Simulation summary

| compound | space group | experiment | method | result |
|---|---|---|---|---|
| Sr2NiPtAl4 | Amm2, orthorhombic | - | r2SCAN | density of states at the Fermi level with spin-orbit coupling 0.46 per eV per atom |
| Ti2FeNiSb2 | R3m, rhombohedral | - | r2SCAN | splitting of the top two valence bands 0.33 eV |
| Sr3ZnGe2O8 | P-3m1 | - | r2SCAN | Zn 3d orbital occupancy per atom 9.9; normalized first moment of the occupied Zn 3d projected density of states about the VBM -3.88 eV; Ge 4s orbital occupancy per atom 0.5; normalized first moment of the occupied Ge 4s projected density of states about the VBM -6.51 eV; Ge 4p orbital occupancy per atom 1.0; normalized first moment of the occupied Ge 4p projected density of states about the VBM -3.36 eV |
| Ti2Ni | I4/mmm, tetragonal | Ti2Ni (Fd-3m): volume 14.94 Å³/atom (diffraction) | r2SCAN | atomic volume 14 A^3/atom |
| Fe7B3 | P63mc, hexagonal | - | r2SCAN | Fe 3d orbital occupancy per atom 6.7; EF-referenced center of mass of the occupied Fe 3d partial DOS -2.88 eV; B 2p orbital occupancy per atom 2.8; EF-referenced center of mass of the occupied B 2p partial DOS -4.48 eV |
| Li3Cd2PtO6 | C2/m | - | r2SCAN | zz component of the Cd electric-field-gradient tensor in its principal axis system 4.97 ×10²¹ V/m²; Cd quadrupolar asymmetry parameter ηQ 0.23 |
| Rb2SrGeCl6 | P21/c, monoclinic | - | r2SCAN+rVV10 | splitting of the top two valence bands 0.00 eV |
| Ba3InPu2O9 | P-3m1, trigonal | - | r2SCAN | E_f -3.0 eV per atom |